Simulation summary

Task: estimate the rVV10 result for UAu4Al (space group F-43m, No. 216).
Answer: volume 21.0 A^3/atom

Task: estimate the HSEsol result for rock-salt InN (space group Fm-3m).
Answer: volume 12.2 A^3/atom
In experiments on InN (P63mc), the volume is 15.39 Å³/atom (diffraction).

Task: estimate the hybrid DFT (HSE06) result for GeC (space group P3m1).
Answer: volume 11.9 A^3/atom

Q: What does PET-MAD-S 1.6 (machine-learned potential) give for cubic lanthanum titanium trioxide (space group Pm-3m, No. 221) (at p = 16 GPa)?
A: The volume is 11.2 A^3/atom.
Experimentally, LaTiO3 (Pm-3m) at ambient pressure has a volume of 12.05 Å³/atom (diffraction).

Q: What does r2SCAN+D3(BJ) give for C10F22 (space group P-1)?
A: The volume is 11.1 A^3/atom.

Q: What does DFT-PBEsol give for NpAl3 (space group Pm-3m) (remark: not the ground state)?
A: The volume is 18.7 A^3/atom.

Q: What does DFT-PBEsol give for titania(B)?
A: The volume is 11.9 A^3/atom.
In experiments on TiO2 (P42/mnm), the volume is 10.39 Å³/atom (300 K, diffraction).

Q: What does MACE-MPA-0 (machine-learned potential) give for copper cadmium germanium sulfide (space group Ama2, No. 40)?
A: The volume is 20.7 A^3/atom.
As measured, Cu2CdGeS4 (Pmn21) has a volume of 19.85 Å³/atom (diffraction).